Relaxed structures from a DFT study of interstitial Fe in ZnO (P63mc)

They can include metastable forms and reference structures, such as a clean host or a free molecule. Learned potentials proposed many of the starting structures, and made any amorphous part.

A periodic cell (FeO36Zn36, charge +2, atomic moments summing to 3.9 μB), relaxed in r2SCAN:
73
Lattice="9.7064 0 0 4.8532 8.406 0 0 0 10.4233" pbc="T T T"
Zn 8.082 4.662 0.007
Zn 11.337 4.663 0.007
Zn 9.712 7.483 0.006
Fe 4.851 8.397 1.402
O 9.706 1.819 1.959
O 3.259 1.88 1.963
O 6.443 1.879 1.967
O 4.851 4.638 1.967
O 8.085 4.663 1.982
O 11.323 4.664 1.981
O 6.438 7.487 1.958
O 9.704 7.471 1.98
O 12.967 7.484 1.951
Zn 4.848 0.926 2.617
Zn 3.229 3.733 2.618
Zn 6.468 3.732 2.62
Zn 9.703 3.754 2.61
Zn 8.112 6.518 2.611
Zn 11.294 6.519 2.614
Zn 1.803 1.031 2.823
Zn 7.895 1.019 2.821
Zn 4.841 6.323 2.826
O 4.86 0.946 4.579
O 3.251 3.734 4.581
O 6.471 3.735 4.582
O 9.715 3.72 4.568
O 8.083 6.549 4.568
O 11.347 6.549 4.569
O 1.631 0.938 4.704
O 8.088 0.94 4.702
O 4.861 6.532 4.705
Zn 8.096 4.672 5.193
Zn 11.338 4.671 5.192
Zn 9.718 7.482 5.193
Zn 3.286 1.895 5.279
Zn 6.437 1.897 5.28
Zn 9.714 1.896 5.291
Zn 4.862 4.623 5.282
Zn 6.504 7.46 5.292
Zn 12.93 7.463 5.293
O 3.243 1.87 7.229
O 6.46 1.869 7.232
O 4.852 4.657 7.234
O 8.075 4.659 7.157
O 11.336 4.658 7.155
O 9.706 7.483 7.155
O 9.703 1.869 7.257
O 6.475 7.463 7.258
O 12.934 7.463 7.259
Zn 1.633 0.938 7.811
Zn 4.849 0.918 7.835
Zn 8.068 0.935 7.816
Zn 3.223 3.736 7.836
Zn 6.477 3.736 7.839
Zn 9.706 3.775 7.765
Zn 4.85 6.516 7.819
Zn 8.126 6.512 7.764
Zn 11.284 6.511 7.764
O 11.259 6.496 9.748
O 1.624 0.936 9.825
O 4.862 0.927 9.807
O 8.104 0.926 9.833
O 3.238 3.746 9.807
O 6.476 3.738 9.81
O 9.708 3.809 9.752
O 8.162 6.496 9.75
O 4.863 6.56 9.839
Zn 9.717 1.982 10.214
Zn 6.591 7.423 10.214
Zn 12.838 7.41 10.21
Zn 3.261 1.883 10.406
Zn 6.468 1.874 10.413
Zn 4.859 4.667 10.413

A periodic cell (FeO36Zn36, charge +2, atomic moments summing to 3.9 μB), relaxed in r2SCAN with forces of up to 0.12 eV/Å left:
73
Lattice="9.7064 0 0 4.8532 8.406 0 0 0 10.4233" pbc="T T T"
Fe 9.442 3.491 1.7
O 9.719 1.67 1.824
O 8.047 4.738 1.943
O 6.407 7.487 1.894
O 13.007 7.486 1.887
O 3.216 1.871 1.952
O 6.5 1.88 1.955
O 4.79 4.64 1.966
O 11.175 4.697 1.957
O 9.704 7.483 1.96
Zn 11.413 6.665 2.441
Zn 8.004 6.674 2.49
Zn 1.638 0.919 2.595
Zn 8.073 0.905 2.595
Zn 4.855 0.976 2.555
Zn 3.138 3.735 2.569
Zn 6.407 3.736 2.599
Zn 4.851 6.499 2.565
Zn 9.785 5.079 3.53
O 4.861 0.894 4.522
O 3.229 3.694 4.54
O 8.203 6.373 4.48
O 11.251 6.378 4.47
O 4.862 6.48 4.529
O 1.632 0.864 4.555
O 8.096 0.871 4.552
O 6.469 3.696 4.561
O 9.717 3.748 4.891
Zn 6.504 7.385 5.126
Zn 12.933 7.393 5.131
Zn 3.251 1.823 5.169
Zn 6.474 1.82 5.17
Zn 9.721 1.804 5.191
Zn 4.847 4.622 5.186
Zn 9.729 7.485 5.204
Zn 7.965 4.567 5.418
Zn 11.481 4.571 5.447
O 3.247 1.846 7.133
O 6.458 1.838 7.131
O 6.485 7.406 7.086
O 12.925 7.406 7.092
O 9.713 7.451 7.149
O 9.708 1.819 7.188
O 4.843 4.624 7.15
O 8.068 4.632 7.349
O 11.339 4.642 7.357
Zn 1.646 0.87 7.697
Zn 8.06 0.872 7.701
Zn 4.852 6.498 7.739
Zn 4.849 0.917 7.787
Zn 6.407 3.662 7.83
Zn 9.709 3.664 7.834
Zn 8.095 6.553 7.794
Zn 11.32 6.551 7.828
Zn 3.28 3.667 7.85
O 1.673 0.9 9.677
O 8.043 0.907 9.681
O 4.864 6.509 9.717
O 4.855 0.941 9.758
O 3.239 3.713 9.813
O 6.433 3.707 9.798
O 8.103 6.582 9.771
O 11.328 6.573 9.798
O 9.704 3.711 9.921
Zn 9.716 1.698 10.179
Zn 7.996 4.728 10.224
Zn 11.379 4.717 10.324
Zn 6.449 7.472 10.344
Zn 12.986 7.475 10.334
Zn 3.238 1.842 10.404
Zn 6.475 1.84 10.403
Zn 4.84 4.67 10.42
Zn 9.714 7.506 10.393

A periodic cell (FeO36Zn36, charge +1, atomic moments summing to 3 μB), relaxed in r2SCAN with forces of up to 0.17 eV/Å left:
73
Lattice="9.7064 0 0 4.8532 8.406 0 0 0 10.4233" pbc="T T T"
Fe 0.395 0.226 1.748
O 9.432 1.933 1.836
O 6.396 7.202 1.834
O 3.303 1.9 1.971
O 6.41 1.882 1.959
O 4.834 4.606 1.961
O 8.073 4.657 1.967
O 11.307 4.658 1.977
O 9.692 7.459 1.975
O 12.985 7.494 1.995
Zn 4.873 0.904 2.61
Zn 6.464 3.73 2.601
Zn 9.682 3.744 2.586
Zn 3.219 3.756 2.611
Zn 8.09 6.507 2.584
Zn 11.309 6.526 2.586
Zn 7.875 0.958 2.752
Zn 4.774 6.338 2.752
Zn 1.995 1.129 3.056
O 4.853 0.934 4.579
O 3.238 3.734 4.581
O 6.467 3.732 4.575
O 9.711 3.715 4.553
O 8.074 6.55 4.551
O 11.32 6.533 4.553
O 8.062 0.934 4.666
O 4.845 6.513 4.666
O 1.686 0.972 4.892
Zn 8.093 4.67 5.18
Zn 11.322 4.67 5.202
Zn 9.707 7.467 5.2
Zn 12.915 7.454 5.242
Zn 6.441 1.891 5.268
Zn 9.671 1.887 5.266
Zn 4.861 4.63 5.268
Zn 6.473 7.43 5.268
Zn 3.369 1.944 5.367
O 8.078 4.659 7.145
O 6.448 1.873 7.215
O 9.687 1.874 7.228
O 4.85 4.643 7.215
O 11.333 4.67 7.168
O 6.471 7.444 7.228
O 9.713 7.474 7.166
O 12.916 7.454 7.195
O 3.276 1.888 7.289
Zn 1.627 0.933 7.752
Zn 8.06 0.914 7.779
Zn 6.478 3.736 7.837
Zn 9.704 3.763 7.772
Zn 4.824 6.518 7.779
Zn 8.116 6.513 7.773
Zn 11.303 6.524 7.824
Zn 4.87 0.905 7.871
Zn 3.222 3.76 7.872
O 1.632 0.942 9.738
O 9.713 3.789 9.746
O 8.138 6.515 9.746
O 4.859 0.929 9.833
O 8.065 0.918 9.75
O 3.236 3.739 9.834
O 6.481 3.74 9.801
O 4.827 6.521 9.75
O 11.326 6.537 9.8
Zn 9.686 1.922 10.21
Zn 6.506 7.426 10.207
Zn 3.23 1.862 10.405
Zn 6.485 1.874 10.412
Zn 4.866 4.676 10.413
Zn 8.091 4.67 10.42
Zn 11.33 4.676 10.419
Zn 9.715 7.471 10.417
Zn 12.939 7.469 10.39

A periodic cell (FeO36Zn36, charge +3, atomic moments summing to 4.8 μB), relaxed in r2SCAN with forces of up to 0.18 eV/Å left:
73
Lattice="9.7064 0 0 4.8532 8.406 0 0 0 10.4233" pbc="T T T"
Zn 6.55 1.909 0
Zn 11.37 4.691 0.035
Zn 6.415 7.43 0.072
Zn 3.242 2.052 0.279
Zn 9.877 7.379 0.28
O 9.777 1.869 1.896
O 4.841 4.672 1.948
O 8.134 4.722 1.897
O 12.942 7.457 1.947
O 6.497 1.881 1.974
O 11.358 4.683 1.997
O 6.469 7.463 1.999
O 3.26 1.871 2.173
O 9.728 7.487 2.174
Zn 8.15 0.924 2.495
Zn 6.497 3.793 2.495
Zn 1.599 0.908 2.649
Zn 9.727 3.738 2.551
Zn 4.827 6.521 2.615
Zn 8.065 6.526 2.65
Zn 4.924 0.973 2.695
Zn 3.253 3.794 2.692
Zn 11.392 6.515 2.691
O 8.159 0.889 4.47
O 9.734 3.742 4.526
O 6.474 3.815 4.471
O 1.605 0.9 4.63
O 4.819 6.514 4.582
O 8.057 6.532 4.63
O 3.239 3.73 4.665
O 11.327 6.531 4.663
O 4.901 0.953 4.772
Zn 6.691 1.992 4.988
Zn 3.163 1.881 5.128
Zn 9.692 1.894 5.144
Zn 8.115 4.632 5.145
Zn 9.688 7.388 5.126
Zn 4.875 4.668 5.223
Zn 6.41 7.432 5.193
Zn 12.953 7.485 5.223
Zn 11.32 4.658 5.254
Zn 5.076 1.053 6.865
O 6.662 1.971 7.016
O 9.643 1.911 7.124
O 8.106 4.57 7.126
O 4.829 4.605 7.197
O 11.338 4.669 7.226
O 6.423 7.428 7.196
O 12.881 7.473 7.197
O 3.269 1.673 7.355
O 9.563 7.583 7.353
Zn 1.396 0.897 7.661
Zn 7.96 6.34 7.664
Zn 8.084 0.915 7.824
Zn 3.218 3.681 7.842
Zn 6.457 3.729 7.825
Zn 9.731 3.733 7.823
Zn 4.76 6.477 7.795
Zn 11.277 6.538 7.84
Fe 3.608 0.205 8.798
O 1.856 0.879 9.689
O 8.169 6.763 9.69
O 8.148 0.953 9.784
O 3.26 3.737 9.804
O 6.522 3.772 9.785
O 9.759 3.758 9.785
O 4.873 6.544 9.759
O 11.343 6.549 9.804
O 4.83 0.914 9.976
Zn 9.781 1.886 10.368
Zn 4.879 4.689 10.411
Zn 8.149 4.713 10.369
Zn 12.975 7.48 10.41

A periodic cell (FeO36Zn36, charge +3, atomic moments summing to 4.8 μB), relaxed in r2SCAN with forces of up to 0.17 eV/Å left:
73
Lattice="9.7064 0 0 4.8532 8.406 0 0 0 10.4233" pbc="T T T"
Fe 8.094 2.893 1.042
O 3.251 1.875 1.946
O 6.618 1.952 1.883
O 9.583 1.958 1.874
O 8.112 4.557 1.931
O 4.868 4.67 1.949
O 11.357 4.67 1.946
O 12.964 7.449 1.942
O 6.479 7.476 1.952
O 9.736 7.47 1.955
Zn 1.633 0.939 2.553
Zn 4.863 0.934 2.556
Zn 3.257 3.742 2.606
Zn 4.865 6.528 2.608
Zn 8.103 6.549 2.56
Zn 11.354 6.527 2.605
Zn 8.099 0.764 2.757
Zn 6.328 3.821 2.81
Zn 9.889 3.82 2.798
O 1.612 0.962 4.502
O 4.906 0.963 4.504
O 8.114 6.512 4.517
O 3.265 3.765 4.564
O 4.869 6.522 4.566
O 11.362 6.523 4.563
O 8.114 0.922 4.654
O 6.507 3.737 4.692
O 9.727 3.74 4.685
Zn 3.26 1.884 5.118
Zn 6.494 7.484 5.115
Zn 9.74 7.484 5.114
Zn 6.486 1.85 5.271
Zn 9.744 1.853 5.267
Zn 4.851 4.689 5.276
Zn 8.119 4.708 5.297
Zn 11.386 4.689 5.273
Zn 12.97 7.427 5.258
O 3.253 1.881 7.086
O 6.462 7.457 7.083
O 9.755 7.46 7.081
O 9.728 1.844 7.247
O 4.889 4.644 7.241
O 11.342 4.649 7.238
O 12.965 7.441 7.222
O 6.493 1.843 7.254
O 8.114 4.683 7.296
Zn 1.692 0.893 7.689
Zn 4.816 0.897 7.688
Zn 8.11 6.632 7.67
Zn 8.112 0.884 7.792
Zn 3.26 3.705 7.811
Zn 6.487 3.711 7.797
Zn 9.745 3.711 7.793
Zn 4.892 6.524 7.804
Zn 11.325 6.53 7.799
O 1.757 0.866 9.682
O 4.76 0.862 9.681
O 8.114 6.715 9.672
O 8.115 0.962 9.85
O 3.27 3.732 9.789
O 4.895 6.507 9.783
O 11.34 6.511 9.78
O 6.624 3.651 9.911
O 9.628 3.663 9.896
Zn 8.128 4.913 9.984
Zn 6.33 1.698 10.142
Zn 9.896 1.711 10.147
Zn 3.262 1.885 10.405
Zn 4.895 4.647 10.407
Zn 11.353 4.651 10.404
Zn 12.973 7.415 10.398
Zn 6.47 7.463 10.414
Zn 9.762 7.46 10.417

A periodic cell (FeO36Zn36, charge +2, atomic moments summing to 3.9 μB), relaxed in r2SCAN:
73
Lattice="9.7064 0 0 4.8532 8.406 0 0 0 10.4233" pbc="T T T"
Zn 6.482 1.885 0.011
Zn 8.116 4.674 0.01
Zn 6.483 7.51 0.015
Zn 9.69 7.474 0
Zn 12.959 7.484 0.011
Fe 10.905 2.574 0.965
O 3.079 1.873 1.908
O 11.248 4.543 1.906
O 6.431 1.85 1.973
O 4.823 4.658 1.958
O 8.055 4.661 1.981
O 6.443 7.457 1.986
O 9.668 7.456 1.965
O 12.905 7.452 1.973
O 9.728 1.886 2.237
Zn 4.789 0.925 2.559
Zn 8.04 0.909 2.611
Zn 3.25 3.749 2.64
Zn 6.431 3.726 2.597
Zn 4.823 6.515 2.602
Zn 8.056 6.522 2.618
Zn 11.28 6.496 2.558
Zn 1.625 0.769 2.847
Zn 9.56 3.834 2.841
O 4.804 0.933 4.523
O 11.293 6.505 4.522
O 8.075 0.931 4.596
O 3.225 3.735 4.586
O 6.458 3.752 4.561
O 4.859 6.527 4.566
O 8.066 6.531 4.585
O 1.605 0.927 4.761
O 9.686 3.738 4.756
Zn 6.427 1.879 5.117
Zn 12.925 7.434 5.118
Zn 4.851 4.673 5.222
Zn 9.694 7.471 5.164
Zn 9.659 1.848 5.3
Zn 3.259 1.889 5.255
Zn 8.023 4.694 5.269
Zn 11.349 4.687 5.25
Zn 6.457 7.417 5.273
O 6.41 1.907 7.091
O 12.943 7.411 7.092
O 9.683 7.466 7.141
O 3.256 1.896 7.228
O 4.856 4.678 7.194
O 8.059 4.677 7.237
O 11.349 4.689 7.223
O 6.458 7.453 7.24
O 9.669 1.851 7.364
Zn 7.912 0.84 7.614
Zn 1.694 0.902 7.741
Zn 9.711 3.825 7.739
Zn 4.87 0.911 7.765
Zn 6.444 3.723 7.831
Zn 3.255 3.761 7.826
Zn 4.825 6.53 7.833
Zn 8.09 6.544 7.843
Zn 11.308 6.577 7.762
Zn 9.539 1.778 9.545
O 7.935 0.852 9.64
O 4.919 0.901 9.741
O 11.32 6.636 9.736
O 1.64 1.029 9.837
O 6.499 3.739 9.804
O 9.789 3.72 9.834
O 3.239 3.757 9.822
O 8.08 6.542 9.813
O 4.867 6.575 9.807
Zn 3.418 1.871 10.313
Zn 11.397 4.854 10.313
Zn 4.895 4.704 10.415

A periodic cell (FeO36Zn36, charge +3, net moment 5 μB), relaxed in HSE06:
73
Lattice="9.7064 0 0 4.8532 8.406 0 0 0 10.4233" pbc="T T T"
Zn 4.853 4.666 0.008
Fe 9.697 3.595 1.558
O 9.698 1.784 1.825
O 6.404 7.481 1.902
O 12.993 7.481 1.902
O 3.203 1.868 1.953
O 6.486 1.869 1.955
O 4.849 4.635 1.977
O 9.696 7.465 1.963
O 8.234 4.645 2.083
O 11.175 4.649 2.057
Zn 7.996 6.659 2.466
Zn 11.397 6.663 2.462
Zn 1.62 0.919 2.581
Zn 8.07 0.92 2.58
Zn 4.844 0.964 2.564
Zn 3.223 3.715 2.601
Zn 6.473 3.716 2.607
Zn 4.845 6.497 2.579
Zn 9.697 5.136 3.638
O 1.61 0.884 4.537
O 4.848 0.905 4.525
O 8.088 0.883 4.536
O 8.18 6.39 4.487
O 11.22 6.388 4.478
O 4.847 6.491 4.536
O 3.232 3.699 4.562
O 6.467 3.7 4.569
O 9.703 3.779 4.981
Zn 6.474 7.415 5.127
Zn 12.93 7.415 5.129
Zn 3.236 1.823 5.163
Zn 6.463 1.822 5.161
Zn 9.702 1.806 5.178
Zn 4.849 4.63 5.175
Zn 9.703 7.512 5.214
Zn 7.903 4.606 5.45
Zn 11.505 4.606 5.443
O 3.239 1.833 7.13
O 6.452 1.831 7.127
O 4.843 4.625 7.144
O 6.474 7.406 7.088
O 12.92 7.405 7.088
O 9.699 1.792 7.198
O 9.699 7.452 7.154
O 8.047 4.644 7.395
O 11.352 4.645 7.382
Zn 9.703 3.666 7.574
Zn 1.652 0.861 7.703
Zn 8.038 0.861 7.703
Zn 4.844 6.495 7.734
Zn 4.845 0.916 7.79
Zn 3.305 3.645 7.832
Zn 6.378 3.642 7.825
Zn 8.082 6.585 7.801
Zn 11.313 6.579 7.806
O 1.672 0.883 9.69
O 8.028 0.887 9.69
O 4.849 6.499 9.719
O 4.85 0.93 9.761
O 3.263 3.694 9.809
O 6.437 3.692 9.803
O 8.094 6.569 9.789
O 11.311 6.57 9.792
O 9.705 3.691 10.049
Zn 9.705 1.633 10.128
Zn 7.991 4.715 10.084
Zn 11.425 4.722 10.135
Zn 6.431 7.452 10.349
Zn 12.976 7.455 10.347
Zn 3.239 1.825 10.406
Zn 6.46 1.825 10.408
Zn 9.702 7.505 10.399

A periodic cell (FeO36Zn36, charge +2, net moment 4 μB), relaxed in HSE06 with forces of up to 0.13 eV/Å left:
73
Lattice="9.7064 0 0 4.8532 8.406 0 0 0 10.4233" pbc="T T T"
Zn 6.516 1.89 0.014
Zn 11.357 4.684 0.003
Zn 6.451 7.454 0.036
Zn 3.231 2.027 0.235
Zn 9.851 7.381 0.237
O 9.758 1.869 1.918
O 8.121 4.704 1.918
O 6.49 1.872 2.002
O 4.854 4.681 1.958
O 11.35 4.679 1.973
O 6.481 7.471 1.98
O 12.957 7.459 1.956
O 3.249 1.883 2.148
O 9.733 7.469 2.148
Zn 8.139 0.924 2.525
Zn 6.492 3.776 2.525
Zn 1.602 0.914 2.64
Zn 9.725 3.74 2.558
Zn 4.855 6.534 2.618
Zn 8.071 6.524 2.638
Zn 4.898 0.955 2.679
Zn 3.253 3.796 2.664
Zn 11.393 6.513 2.666
O 8.146 0.898 4.499
O 9.727 3.74 4.538
O 6.475 3.794 4.499
O 1.6 0.909 4.615
O 3.241 3.748 4.633
O 4.846 6.527 4.592
O 8.065 6.523 4.614
O 11.345 6.526 4.634
O 4.89 0.949 4.755
Zn 6.644 1.962 5.014
Zn 3.16 1.897 5.132
Zn 9.699 7.382 5.132
Zn 9.694 1.889 5.156
Zn 8.107 4.638 5.157
Zn 4.874 4.671 5.221
Zn 11.32 4.66 5.238
Zn 6.447 7.449 5.209
Zn 12.96 7.48 5.222
Zn 5.026 1.026 6.912
O 6.618 1.944 7.039
O 9.644 1.901 7.135
O 8.095 4.586 7.136
O 3.231 1.765 7.233
O 4.845 4.634 7.199
O 11.334 4.666 7.213
O 6.467 7.459 7.212
O 9.623 7.508 7.232
O 12.913 7.47 7.199
Zn 1.436 0.941 7.703
Zn 8.015 6.363 7.706
Zn 8.08 0.918 7.829
Zn 3.231 3.7 7.836
Zn 6.459 3.724 7.827
Zn 9.722 3.735 7.819
Zn 4.811 6.505 7.81
Zn 11.297 6.538 7.835
Fe 3.634 0.217 8.785
O 1.77 0.923 9.726
O 8.161 6.665 9.727
O 8.127 0.95 9.793
O 3.263 3.745 9.808
O 9.743 3.75 9.783
O 6.508 3.753 9.791
O 4.882 6.548 9.777
O 11.352 6.547 9.806
O 4.828 0.913 10.049
Zn 9.764 1.878 10.379
Zn 4.882 4.691 10.414
Zn 8.132 4.704 10.378
Zn 12.979 7.479 10.412

A periodic cell (FeO36Zn36, charge +1, net moment 3 μB), relaxed in HSE06 with forces of up to 0.22 eV/Å left:
73
Lattice="9.7064 0 0 4.8532 8.406 0 0 0 10.4233" pbc="T T T"
Zn 8.02 4.72 0.02
Zn 11.38 4.721 0.018
Zn 6.5 7.44 0.018
Zn 12.906 7.445 0.015
Fe 9.697 2.801 0.841
O 3.212 1.89 1.973
O 6.481 1.891 1.974
O 4.846 4.692 1.962
O 8.106 4.71 2.026
O 11.295 4.712 2.022
O 6.464 7.519 1.983
O 9.7 7.504 1.963
O 12.938 7.519 1.979
O 9.702 1.962 2.424
Zn 4.846 0.964 2.561
Zn 3.227 3.764 2.594
Zn 6.462 3.764 2.594
Zn 4.846 6.555 2.577
Zn 8.088 6.598 2.609
Zn 11.314 6.6 2.607
Zn 1.655 0.941 2.691
Zn 8.039 0.941 2.686
Zn 9.703 4.008 2.973
O 4.849 0.933 4.535
O 4.849 6.532 4.543
O 3.232 3.767 4.566
O 6.463 3.767 4.567
O 8.108 6.535 4.578
O 11.296 6.536 4.577
O 1.635 0.928 4.684
O 8.065 0.931 4.677
O 9.701 3.77 4.855
Zn 9.703 1.843 5.234
Zn 3.28 1.908 5.16
Zn 6.42 1.907 5.161
Zn 4.848 4.684 5.214
Zn 6.467 7.426 5.163
Zn 12.938 7.429 5.162
Zn 9.703 7.498 5.219
Zn 8.014 4.714 5.287
Zn 11.389 4.715 5.285
O 3.296 1.912 7.128
O 6.394 1.913 7.129
O 6.476 7.379 7.13
O 12.922 7.379 7.129
O 4.843 4.675 7.186
O 8.065 4.66 7.243
O 11.331 4.663 7.241
O 9.697 7.487 7.198
O 9.698 1.779 7.329
Zn 1.794 0.832 7.574
Zn 7.896 0.833 7.578
Zn 9.698 3.74 7.724
Zn 3.247 3.739 7.838
Zn 6.438 3.741 7.837
Zn 4.845 6.529 7.822
Zn 8.099 6.527 7.843
Zn 11.296 6.529 7.843
Zn 4.845 0.943 7.855
Zn 9.709 1.348 9.422
O 1.791 0.79 9.586
O 7.916 0.798 9.587
O 4.85 0.969 9.817
O 3.237 3.748 9.809
O 6.459 3.746 9.808
O 9.698 3.784 9.755
O 8.107 6.532 9.81
O 11.299 6.534 9.809
O 4.848 6.569 9.803
Zn 3.204 1.878 10.419
Zn 6.496 1.878 10.419
Zn 4.848 4.685 10.415
Zn 9.704 7.508 10.413

A periodic cell (FeO36Zn36, net moment 4 μB), relaxed in HSE06 with forces of up to 0.11 eV/Å left:
73
Lattice="9.7064 0 0 4.8532 8.406 0 0 0 10.4233" pbc="T T T"
Zn 3.252 1.89 0.007
Zn 6.458 1.89 0.007
Zn 4.855 4.715 0.012
Zn 8.078 4.653 0.015
Zn 11.341 4.653 0.015
Zn 9.709 7.491 0.013
Fe 9.706 0.02 0.99
O 9.718 1.746 1.917
O 6.444 7.491 1.942
O 12.981 7.488 1.937
O 3.259 1.877 1.978
O 6.463 1.876 1.978
O 8.102 4.646 1.979
O 11.325 4.646 1.979
O 4.861 4.663 1.979
O 9.713 7.464 1.977
Zn 4.86 0.929 2.612
Zn 3.252 3.734 2.619
Zn 6.468 3.733 2.62
Zn 9.713 3.69 2.581
Zn 8.097 6.519 2.596
Zn 11.329 6.519 2.594
Zn 7.967 0.963 2.749
Zn 4.862 6.431 2.741
Zn 1.756 0.963 2.751
O 9.71 3.694 4.546
O 4.857 0.946 4.579
O 3.26 3.73 4.587
O 6.454 3.73 4.588
O 8.077 6.539 4.56
O 11.344 6.54 4.559
O 1.632 0.93 4.668
O 8.082 0.93 4.668
O 4.856 6.536 4.665
Zn 8.09 4.655 5.147
Zn 11.332 4.655 5.145
Zn 9.711 7.477 5.151
Zn 3.269 1.884 5.26
Zn 6.446 1.884 5.26
Zn 9.711 1.866 5.268
Zn 4.857 4.653 5.274
Zn 6.489 7.457 5.268
Zn 12.933 7.457 5.27
O 8.073 4.658 7.119
O 11.348 4.657 7.117
O 9.71 7.5 7.122
O 3.246 1.881 7.229
O 6.469 1.881 7.23
O 4.858 4.701 7.248
O 9.711 1.871 7.257
O 6.484 7.47 7.252
O 12.937 7.47 7.256
Zn 9.711 3.793 7.71
Zn 8.14 6.51 7.716
Zn 11.278 6.508 7.713
Zn 1.643 0.939 7.814
Zn 4.857 0.927 7.828
Zn 8.072 0.942 7.811
Zn 3.235 3.753 7.828
Zn 6.479 3.753 7.829
Zn 4.859 6.558 7.854
O 9.708 3.863 9.698
O 8.216 6.459 9.699
O 11.199 6.459 9.697
O 4.855 0.934 9.806
O 3.251 3.757 9.807
O 6.459 3.758 9.808
O 1.595 0.909 9.853
O 8.114 0.911 9.853
O 4.855 6.685 9.917
Zn 9.709 2.069 10.132
Zn 6.714 7.383 10.243
Zn 12.707 7.386 10.221

A periodic cell (FeO36Zn36, charge +4, net moment 2 μB), relaxed in HSE06:
73
Lattice="9.7064 0 0 4.8532 8.406 0 0 0 10.4233" pbc="T T T"
Zn 11.354 4.68 0.012
Zn 6.383 7.414 0.087
Zn 3.166 2.077 0.314
Zn 9.857 7.296 0.312
O 6.495 1.875 1.911
O 9.762 1.875 1.887
O 8.13 4.702 1.888
O 4.868 4.687 1.951
O 11.345 4.674 1.973
O 6.464 7.46 2.006
O 12.969 7.465 1.951
O 3.246 1.882 2.217
O 9.73 7.463 2.216
Zn 8.141 0.924 2.509
Zn 6.494 3.776 2.511
Zn 1.554 0.888 2.632
Zn 4.938 0.975 2.593
Zn 9.732 3.742 2.572
Zn 4.842 6.524 2.646
Zn 8.024 6.495 2.632
Zn 3.264 3.857 2.653
Zn 11.448 6.49 2.651
O 8.161 0.902 4.475
O 9.742 3.749 4.542
O 6.486 3.806 4.477
O 1.604 0.905 4.624
O 3.248 3.77 4.631
O 4.847 6.528 4.608
O 8.063 6.531 4.623
O 11.366 6.521 4.63
O 4.903 0.956 4.745
Zn 3.191 1.901 4.774
Zn 9.719 7.407 4.774
Zn 6.706 1.998 5.026
Zn 9.699 1.901 5.154
Zn 8.12 4.638 5.155
Zn 4.888 4.674 5.229
Zn 6.437 7.445 5.22
Zn 12.967 7.491 5.228
Zn 11.328 4.666 5.274
Zn 5.005 1.015 6.804
O 6.609 1.94 7.023
O 9.661 1.901 7.138
O 8.103 4.602 7.14
O 4.82 4.608 7.199
O 11.351 4.678 7.246
O 6.454 7.454 7.223
O 12.878 7.462 7.199
Zn 1.441 0.928 7.658
O 3.346 1.596 7.654
Zn 8.002 6.375 7.663
O 9.533 7.696 7.655
Zn 8.073 0.913 7.785
Zn 6.452 3.723 7.784
Zn 9.731 3.741 7.794
Zn 4.78 6.489 7.787
Zn 3.236 3.693 7.889
Zn 11.294 6.548 7.889
Fe 3.581 0.194 8.889
O 1.937 0.823 9.71
O 8.156 6.867 9.709
O 8.129 0.936 9.757
O 3.259 3.742 9.848
O 9.747 3.749 9.763
O 6.499 3.758 9.757
O 4.866 6.539 9.754
O 11.347 6.544 9.847
O 4.718 0.85 9.984
Zn 6.561 1.913 10.377
Zn 9.7 1.906 10.376
Zn 8.127 4.62 10.38
Zn 4.88 4.698 10.415
Zn 12.985 7.471 10.415

A periodic cell (FeO36Zn36, charge +4, net moment 4 μB), relaxed in HSE06:
73
Lattice="9.7064 0 0 4.8532 8.406 0 0 0 10.4233" pbc="T T T"
Zn 11.358 4.683 0.021
Zn 6.371 7.407 0.084
Zn 3.262 2.064 0.329
Zn 9.895 7.388 0.327
O 9.776 1.882 1.889
O 4.876 4.688 1.944
O 8.142 4.711 1.891
O 12.975 7.471 1.944
O 6.531 1.895 1.951
O 11.352 4.678 1.978
O 6.469 7.463 1.994
O 3.258 1.888 2.248
O 9.741 7.471 2.247
Zn 8.157 0.926 2.52
Zn 6.505 3.787 2.521
Zn 1.565 0.892 2.625
Zn 4.965 0.991 2.579
Zn 9.742 3.748 2.578
Zn 4.841 6.524 2.638
Zn 8.033 6.502 2.624
Zn 3.27 3.865 2.655
Zn 11.46 6.492 2.654
O 8.166 0.898 4.485
O 9.742 3.75 4.545
O 6.485 3.812 4.487
O 1.601 0.902 4.62
O 3.245 3.769 4.634
O 4.829 6.517 4.597
O 8.06 6.53 4.619
O 11.363 6.519 4.633
Zn 3.193 1.897 4.745
Zn 9.717 7.411 4.745
O 4.905 0.958 4.761
Zn 6.709 1.999 5.016
Zn 9.699 1.903 5.154
Zn 8.122 4.637 5.154
Zn 4.883 4.668 5.232
Zn 6.422 7.436 5.185
Zn 12.96 7.489 5.231
Zn 11.329 4.666 5.274
Zn 4.999 1.013 6.793
O 6.599 1.935 7.02
O 9.645 1.903 7.139
O 8.097 4.588 7.14
O 4.81 4.589 7.203
O 11.344 4.674 7.247
O 6.404 7.425 7.184
O 12.857 7.463 7.203
Zn 1.405 0.89 7.612
O 3.316 1.579 7.635
Zn 7.952 6.365 7.616
O 9.502 7.679 7.638
Zn 8.059 0.916 7.797
Zn 6.448 3.709 7.797
Zn 9.726 3.739 7.797
Zn 4.75 6.471 7.781
Zn 3.223 3.699 7.901
Zn 11.293 6.535 7.901
Fe 3.562 0.184 8.865
O 1.971 0.815 9.686
O 4.864 6.537 9.745
O 8.168 6.899 9.686
O 8.134 0.942 9.762
O 6.506 3.759 9.762
O 9.755 3.755 9.763
O 3.258 3.735 9.853
O 11.34 6.547 9.853
O 4.79 0.892 10.103
Zn 6.515 1.885 10.385
Zn 9.676 1.926 10.389
Zn 8.13 4.591 10.392
Zn 4.885 4.692 10.41
Zn 12.983 7.478 10.409
